## C40 chromium disilicide
optB88-vdW results
lowest zone-centre optic mode frequency (negative when imaginary): 208.3 cm⁻¹

## Ge2SiN4 [P21/m]
DFT-PBEsol results
minimum distance from N to its nearest neighbors: 1.730 angstrom
longest N–neighbour distance in the first coordination sphere: 1.856 angstrom

## beta-Ga2O3 [C2/m], +2% uniaxial strain along [010], other dimensions held
DFT-PBE results
average nearest-neighbor distance ⟨dNN⟩: 1.898 angstrom
minimum distance from O to its nearest neighbors: 1.864 angstrom
longest O–neighbour distance in the first coordination sphere: 2.142 angstrom

## trigonal Al5 B1 Ga2 N8 [#156]
DFT-PBE results
me*: 0.31 m₀

## ideal β-cristobalite germanium dioxide, -1% biaxial strain parallel to (110)
PET-OMat-S (machine-learned potential) results
atomic volume: 21.0 Å³/atom
experiment: unstrained GeO2 (P42/mnm): volume 9.23 Å³/atom (diffraction)

## monoclinic As1 Nb2 O10 Sb1 [#6], +3.6% biaxial strain parallel to (001)
BLYP results
electronic density of states near the Fermi level (within about 0.4 eV): 0.111 states/eV per atom

## AuNiBi2 [P-3m1]
DFT-PBE results
electronic density of states near the Fermi level (within about 0.2 eV): 0.479 states/eV per atom
average vF: 6.074 10⁵ m/s

## NaCrO2 [C2/m], at 4.5 GPa
DFT-PBE results
atomic volume: 10.1 Å³/atom

## monoclinic ordered Ge0.5Si2.5N4 [#6], ε_biax = -3.6% in the (100) plane, all other strains zero
DFT-r2SCAN results
ε(0): 7.9

## rhombohedral silver antimonate (AgSbO3) [#167]
DFT-PBEsol results
calculated band gap Eg: 0.00 eV
experiment: AgSbO3 (phase not stated): band gap 2.3 eV

## trigonal Al1 As2 Ga2 Sb1 [#156]
DFT-PBEsol results
ΔHf: -0.26 eV atom⁻¹

## tetragonal Lu1 Os2 Si2 [#139]
PBEsol+SOC results
electronic density of states near the Fermi level (within about 0.2 eV): 0.579 states/eV per atom